Simulation summary

We ran PBEsol on hexagonal barium disilicide (P6/mmm) and found that its volume is 24.3 Å³/atom. Experimentally, BaSi2 (P6/mmm) has a volume of 26.87 Å³/atom (diffraction).

When monoclinic MnPtS4 (C2/m) is calculated with r2SCAN+rVV10, the volume is 18.8 Å³/atom.

When MoSi2-type Cr2Al is calculated with AM05, the volume is 12.2 Å³/atom.

When MoCoRhGa (P4/mmm) (2 + 2 superlattice) is calculated with PET-OMat-S (machine-learned potential), the volume is 13.6 Å³/atom.

When orthorhombic TaTeSe3 (Ama2) is calculated with PBEsol, the volume is 23.7 Å³/atom.

We ran MACE-MPA-0 (machine-learned potential) on tetragonal Cu2AuGaSe4 (I-42m) and found that its volume is 23.2 Å³/atom.

We ran PBEsol on NaLaNiCuAs2 (P-6m2) (2 + 2 superlattice) and found that its volume is 19.8 Å³/atom.

We ran optPBE-vdW on tetragonal HfNi2Si2 (I4/mmm) and found that its volume is 13.8 Å³/atom.

We ran GFN1-xTB (tight binding) on trigonal NbSeS (P3m1) (3/3 superlattice) and found that its volume is 16.2 Å³/atom.

We ran r2SCAN on Ti2Cd (I4/mmm) and found that its volume is 18.2 Å³/atom. When it is measured, the volume is 18.36 Å³/atom (diffraction).

When monoclinic Pb2Sn2TeSSe2 (Cm) (1/1 superlattice) is calculated with rev-vdW-DF2, the volume is 28.6 Å³/atom.

When tetragonal Pt2Co (I4/mmm) is calculated with SevenNet-l3i5 (machine-learned potential), the volume is 13.9 Å³/atom.

We ran PBEsol on tetragonal Ti4NiPt (P4/nmm) (2/2 superlattice) and found that its volume is 14.9 Å³/atom.

When orthorhombic LaPrFe2Ge6 (Pmn2_1) (2/2 superlattice) is calculated with PET-OMat-S (machine-learned potential), the volume is 19.0 Å³/atom.

We ran r2SCAN on monoclinic Ba2Sr2Hg3Ga (Pm) (2/2 superlattice) and found that its volume is 34.7 Å³/atom.

When hexagonal Mg2PdAl (P6_3/mmc) is calculated with MACE-MPA-0 (machine-learned potential), the volume is 18.2 Å³/atom.

We ran r2SCAN on MoAu3 (I4/mmm) (remark: doubtful) and found that its volume is 17.7 Å³/atom.

We ran PBEsol on tetragonal ordered Sn0.5Ge0.5O2 (I-4m2) and found that its volume is 12.1 Å³/atom.

We ran BLYP on davemaoite (calcium metasilicate) (Pm-3m) and found that its volume is 9.6 Å³/atom. Experiment gives CaSiO3 (P-1) a volume of 12.56 Å³/atom (diffraction).

We ran PBEsol on hexagonal Ni3Cd (P6_3/mmc) and found that its volume is 12.4 Å³/atom.

We ran PET-OMat-S (machine-learned potential) on NaCl-type mercury telluride and found that its volume is 29.1 Å³/atom. Experimentally, HgTe (F-43m) has a volume of 33.85 Å³/atom (diffraction).

We ran PET-OMat-S (machine-learned potential) on tetragonal HfNbMn2 (P4/mmm) and found that its volume is 15.1 Å³/atom.

We ran PET-OMat-S (machine-learned potential) on tetragonal TaMnO2F4 (P4/mmm) (2/2 superlattice) (remark: not the ground state) and found that its volume is 15.6 Å³/atom.

We ran HSE06 on chalcopyrite MgSiP2 (I-42d) and found that its volume is 20.7 Å³/atom. When it is measured, the volume is 20.65 Å³/atom (diffraction).